monoclinic Co2GeSi(001) surface [P21], 17.8 Å slab | MACE-MPA-0 (machine-learned potential) | surface energy per unit area 1.73 J/m2
tetragonal HfSnO4 (hafnium tin oxide) [I41md] | MACE-MPA-0 (machine-learned potential) | volume 12.7 Å^3/atom
cubic Y2O3 [Ia-3] | DFT (LDA) | calculated widest gap in the density of states around EF 3.976 eV | calculated energy gap between occupied and unoccupied states 3.976 eV [measured: band gap 5.6 eV (approximate)]
tetragonal Ga4NP3 [P-4m2], neutral V_P center (site 1 of 2), 32 atoms per supercell | DFT (LDA) | calculated widest gap in the density of states around EF 0.252 eV | calculated energy gap between occupied and unoccupied states 0.000 eV
monoclinic GeSn2N4(010) surface [P21/m], 6.6 Å slab | DFT-r2SCAN | average nearest-neighbor distance 1.883 Å | slab thickness d between the centres of the outermost atoms 5.632 Å | shortest interatomic distance 1.739 Å
trigonal Pt3Ni4Ge3Si [P3m1] | DFT (LDA) | density of states N(E) averaged over approximately EF ± 0.4 eV 0.438 states/eV per atom
cubic AuBe intermetallic [P213] | r²SCAN+D3(BJ)-ATM | volume 12.8 Å^3/atom [measured: volume 12.71 Å³/atom (diffraction)]
monoclinic InGaPAs(010) surface [Cm], 10.3 Å slab | HSE06@PBE | ionization potential (IP) 5.41 eV